DFT results

compound  symmetry  system  functional  remark  result  measured
hexagonal tungsten bronze-type AlF₃  -  (110)-oriented surface  r2SCAN meta-GGA  may be polar  γ_surf 2.76 J m-2  -
Na₅Gd₄Si₄O₁₆F  I4̄, No. 82  -  r2SCAN meta-GGA  -  shear modulus 50 GPa; E 130 GPa  -
MnPtTeO₆  P3̄1c, No. 163  -  PBEsol+DMFT at 600 K with no U on the anions, paramagnetic, at long wavelengths  -  zero-frequency electronic refractive index n(0) within DMFT 2.48  -
Ag₂Al₂Te₃S  C2, No. 5  -  HSE06 hybrid DFT  -  theoretical direct band gap 2.16 eV  -
Ru₂GeP  P2₁/m, No. 11  -  r2SCAN meta-GGA  -  magnetic moment 0.00 μ_B/atom  -
Cu₄CdZnSn₂S₈  P4̄2m, No. 111  -  r2SCAN+rVV10  -  D_calc 4.75 g cm⁻³; ΔE vs. competing phases 11 meV/atom; crystal binding energy relative to isolated atoms 3.74 eV/atom  -
YCr(BO₃)₂  R3̄, No. 148  -  Boltzmann equation in r2SCAN+U  without scattering by spins  lattice thermal conductivity anisotropy κ_max/κ_min at 300 K (r2SCAN+U, BTE) 1.21; lattice thermal conductivity along the least conductive direction at 300 K (BTE, r2SCAN+U) 10.68 W/(m K); mean phonon thermal conductivity κph at 300 K calculated using r2SCAN with a Hubbard U correction 12.19 W/(m K)  -
MnGa2Se4  I-4  -  r2SCAN+rVV10, with HSE06's ε∞  -  highest optical phonon frequency for q → 0 including the nonanalytic term 278 cm⁻¹  -
inverse spinel Mg2SnO4  Imma  -  r2SCAN meta-GGA  -  κ_lat along the a axis at 300 K from the phonon Boltzmann equation in r2SCAN 21.60 W/(m K); phonon thermal conductivity along b at 300 K from r²SCAN Boltzmann transport calculations 29.16 W/(m K); κL along c at 300 K (r2SCAN-BTE) 20.77 W/(m K); thermal-conductivity-weighted median phonon mean free path at 300 K from r2SCAN BTE calculations 136.3 nm; κL (avg., isotopically pure, 300 K, r2SCAN-BTE) 24.79 W/(m K); four-phonon contribution to the total scattering rate of heat-carrying phonons at 300 K (BTE, r2SCAN) 2.7 %  -
FeAs₂S₄  Pnma, No. 62  -  r2SCAN meta-GGA  -  magnetic moment 0.00 μ_B/atom  -
Sr₂IrO₅  Pnma, No. 62  (102)-oriented surface  r2SCAN meta-GGA  -  γ_surf 0.87 J m-2  -
Th2S3-type Ti₂O₃  -  -  a fit to the RPA's screening (on r2SCAN's bands)  -  range-separation parameter μ 1.50 Å⁻¹  -
GdTiTaO₆  P312, No. 149  -  HSE06 hybrid DFT  without LO-TO splitting  highest-frequency Γ mode without LO–TO splitting 771 cm⁻¹  -
MAB phase Mn2AlB2  Cmmm  double counting: fixed, bands: r2scan, kelvin: 600, wavelength: 5000  r2SCAN+DMFT at 600 K with a fixed double counting, paramagnetic, from the conductivity under 0.5 eV  -  plasma energy from the DMFT conductivity integrated up to 0.5 eV 2.65 eV  -
CuGaGeTe₄  I4̄, No. 82  -  r2SCAN+rVV10  -  average volume per atom 28.9 A^3/atom  -
Na2CoGeO4  Pmn21  -  HSE06, on the structure from r2SCAN+U  -  electronic contribution to the dielectric constant 2.81  -
Li₆Fe₂O₇  P2₁2₁2, No. 18  -  r2SCAN+U  -  D_calc 2.82 g cm⁻³; ΔE vs. competing phases 110 meV/atom  -
C49 HfGe₂  -  -  the bands' velocities (r2SCAN, with PBEsol's spin-orbit correction)  -  plasma frequency ωp (r²SCAN, with any spin-orbit correction) 3.58 eV  -
D022 TaGa₃  -  -  r2SCAN meta-GGA  -  shear modulus 94 GPa; E 231 GPa  -
PrMgSn  I4/mmm, No. 139  -  r2SCAN, from the optical spectrum  -  Drude plasma frequency 2.85 eV  -
Tc₁₂Fe₁₇  I4̄3m, No. 217  -  r2SCAN+DMFT at 600 K with a fixed double counting  -  relative change in ρ at one-tenth of the assumed scattering rate 3 %; paramagnetic-state power factor at 600 K from dynamical mean-field theory 0.0 μW/(cm K²); κel (DMFT, PM phase, T = 600 K) 13.1 W/(m K)  -
half-Heusler HfNiSn  F-43m  -  HSE06 hybrid DFT  -  theoretical VBM–CBM gap 0.46 eV  band gap = 0.49 eV (roughly, above 200 K, from the activation of conduction, on a single crystal)
Ca₅Al₂Bi₆  Pbam, No. 55  -  r2SCAN meta-GGA  -  E_form -0.76 eV/atom  -
Li4Sr2MgSi2N6  C2/m  temperature: 300, mass of: Li, mass: 1.0  Boltzmann equation in r2SCAN, with Li's mass set to 1  -  κl,avg (300 K, BTE, r2SCAN, mass of one element modified) 5.20 W/(m K); maximum directional κL at 300 K from the r2SCAN phonon Boltzmann transport equation with one element's mass modified 7.07 W/(m K); lowest directional κL at 300 K (r2SCAN, phonon BTE, mass of one element altered) 4.27 W/(m K); r2SCAN-BTE phonon thermal conductivity anisotropy factor (highest/lowest direction) at 300 K after changing the atomic mass of one element 1.66; isotopically pure average lattice thermal conductivity at 300 K (r2SCAN, BTE, one element's mass changed) 5.25 W/(m K); average frequency-normalised phonon broadening at 300 K from Boltzmann transport in r2SCAN with a modified mass for one element 3.20 %  -
Th₂Hg₃Sn₃  Pmmm, No. 47  -  the Boltzmann equation for a metal (r2SCAN, scaled by Ziman's formula, with PBEsol's spin-orbit correction)  -  ρph(77 K) from Ziman's formula (r2SCAN, with any SOC correction) 8.03 μΩ·cm  -
AgPtAsS₂  Cmc2₁, No. 36  -  HSE06 hybrid DFT  -  theoretical direct band gap 1.14 eV  -
InAlSeS₂  Cmc2₁, No. 36  -  HSE06 hybrid DFT  -  theoretical direct band gap 2.73 eV  -
HgWN2  P63/mmc  -  r2SCAN meta-GGA  -  average volume per atom 13.0 A^3/atom  -
LiSrSb  Pnma, No. 62  -  optB86b-vdW  -  E_form -1.02 eV/atom  -
MgZn₃Se₄  P4̄3m, No. 215  (110)-oriented surface  r2SCAN+rVV10  -  γ_surf 0.57 J m-2  -
Sm₂InTe  P4/mmm, No. 123  -  r2SCAN meta-GGA  -  E_form -0.97 eV/atom  -
Sr4V4O11  Pm  -  r2SCAN meta-GGA  -  compression modulus 140 GPa  -